DFT results

| Compound | Symmetry | System | Theory | Remark | Result | experiment |
|---|---|---|---|---|---|---|
| hexagonal WSi2 | P6222 | In substituting for Si, 1 in 18 | AM05 | doubtful: it includes the strain energy of another functional's geometry | energy of substitution 2.26 eV | - |
| MnFe3 | R-3m | - | MEAM (force field) | - | c44 32.89 GPa; Poisson's ratio (Hill) 0.382; isotropic aggregate V_P 5.308 km/s; transverse elastic wave velocity in the polycrystal 2.316 km/s; Debye temperature from elastic wave velocities 340.9 K | - |
| Ge5Si7 | P3m1 | neutral Ge vacancy (site 4 of 5), 36-atom cell, Si-rich | PET-OMat-S (machine-learned potential) | - | defect formation energy 3.48 eV | - |
| ordered Hf0.25Ti0.75 | P63/mmc | (0001) surface, 4.7 Å thick | r²SCAN | - | theoretical electronic band gap 0.00 eV | - |
| AlCrFe2 | Fm-3m | (110) surface, 4.0 Å thick | PBEsol | doubtful | specific surface energy 2.51 J/m^2 | - |
| MnS8Ta4 | P63/mmc | neutral Mn on the Ta site (Mn_Ta) (site 2 of 2), 26-site supercell, all Δμ = 0 relative to the elemental phases | optB86b-vdW | doubtful: it includes the strain energy of another functional's geometry | defect formation energy 1.99 eV | - |
| ordered Hg0.5Zn0.5SO4 | Pm | - | PBEsol | - | average distance between S and its 4 nearest neighbours 1.493 angstrom | - |
| SnSiO4 | P21/c | (010) surface, 4.6 Å film | HSE06@PBE | - | E_vac − E_CBM 5.58 eV | - |
| ordered BaZr0.5Ti0.5O3 | Fm-3m | N atom occupying an O lattice site (N_O), 1-in-24 replacement | PBEsol | - | net spin magnetic moment per cell 1 Bohr magnetons; largest local spin magnetic moment μ_spin 0.485 Bohr magnetons | - |
| molybdenum diselenide | - | ultrathin sheet | PBE | - | ionisation energy 5.32 eV | - |
| B1 indium(III) nitride | - | (110) surface, 9.9 Å thick | PBEsol | - | specific surface energy 1.66 J/m^2 | - |
| ordered GeSb2Se1.5Te2.5 | Cm | - | r²SCAN | - | reciprocal of the direction-averaged inverse hole effective mass 1.584 m₀ | - |
| FH4N-I | - | - | PBE | - | theoretical widest DOS gap near the Fermi level E_F 6.009 eV; theoretical energy gap between occupied and unoccupied states 6.009 eV | - |
| C7Si | P-43m | - | MACE-MPA-0 (machine-learned potential) | - | G_VRH 207.4 GPa; polycrystalline Young's modulus (Hill) 494.8 GPa; ΔE_mix vs. Fd-3m C and Fd-3m Si 500.9 meV/atom; Poisson's ratio (Hill) 0.193; theoretical Vickers hardness (H_v, empirical model) 31.32 GPa; isotropic aggregate V_P 12.64 km/s | - |
| magnesium sulphide | P63mc | - | PBEsol | - | volume 22.5 A^3/atom | MgS (Fm-3m): volume = 17.61 Å³/atom (diffraction) |
| HfSnO4 | Cmmm | N substituting for O (next to 1 Hf and 2 Sn), 1 in 16 | AM05 | - | net spin magnetic moment per cell 1 Bohr magnetons; largest local spin magnetic moment μ_spin 0.666 Bohr magnetons | - |
| tungsten | - | (110) surface, 8.9 Å thick | PW91 | doubtful: it includes the strain energy of another functional's geometry | specific surface energy 3.14 J/m^2 | W (Im-3m): mean surface energy = 2.8 J/m² (solid-vapor surface) |
| Co2MnP2W | Pmn21 | (100) surface, 7.1 Å thick | PBEsol | - | theoretical electronic band gap 0.00 eV | - |
| ordered Cd0.5Zn0.5Te | P3m1 | (11-20) surface, 4.5 Å thick | HSE06 | - | ionisation energy 6.14 eV | - |
| CaF2 | Pnma | neutral O interstitial, 24-atom cell | PBEsol | - | maximum host-atom displacement 0.807 angstrom | - |
| Ti3C2Si | P63/mmc | As substituting for Si, 1 in 8 | PET-OMAD-S (machine-learned potential) | - | energy of substitution -0.36 eV | - |
| Al2Bi3Ga | Imm2 | (010) surface, 20.2 Å thick | revPBE | - | E_vac − E_CBM 3.80 eV | - |
| CoOs5 | R32 | - | PBEsol | - | DOS near E_F (about ±0.4 eV) 0.817 states/eV per atom; direction-averaged Drude plasma frequency 5.871 eV; intraband plasma energy for polarisation parallel to the basal plane 5.352 eV; Drude plasma energy ħω_p along the c axis 6.791 eV; ρ_0λ averaged over transport directions 7.143 10⁻¹⁶ Ω m²; resistivity–mean free path product in the basal plane 9.114 10⁻¹⁶ Ω m² | - |
| CoMnNi2 | Pmmm | (110) surface, 8.3 Å thick | PBE | - | nearest-neighbor distance averaged over all atoms 2.446 angstrom; distance between the top and bottom atomic planes of the slab 6.620 angstrom; shortest interatomic contact 2.417 angstrom | - |
| silicon carbide | R3m | (11-20) surface, 6.2 Å thick | SevenNet-0+D3(BJ) (machine-learned potential) | - | specific surface energy 2.25 J/m^2 | SiC (hexagonal, P63mc): mean surface energy = 3 J/m² |
| anhydrite (calcium sulphate) | Cmcm | - | r²SCAN | - | volume 12.7 A^3/atom | volume = 12.63 Å³/atom (diffraction) |
| ordered Cs0.5Li0.5Br | P4/nmm | (100) surface, 10.5 Å thick | HSE06@PBE | - | ionisation energy 6.89 eV | - |
| SnSi2 | Cm | neutral Sn vacancy, 30-atom cell, Sn-rich | PBE | - | defect formation energy 3.22 eV | - |
| ScAlN2 | - | (11-20) film, about 9 Å thick ({110} on the underlying cubic axes) | PW91 | - | E_vac − E_CBM 2.72 eV | - |
| InO4ScZn | R3m | (11-20) surface, 8.5 Å thick | PBEsol | - | ionisation energy 5.39 eV | - |
| ordered Na0.5Li0.5NbO3 | R3 | neutral Na on the Nb site (Na_Nb) (site 2 of 2), supercell size: 40 atoms | PBE | - | theoretical widest DOS gap near the Fermi level E_F 2.094 eV; theoretical energy gap between occupied and unoccupied states 0.000 eV | - |
| Al7Cu | P2/m | neutral Al vacancy (V_Al) (site 4 of 5), in the aluminum-rich limit, using a cell of 32 atoms | r²SCAN | doubtful: it includes the strain energy of another functional's geometry | defect formation energy 0.73 eV | - |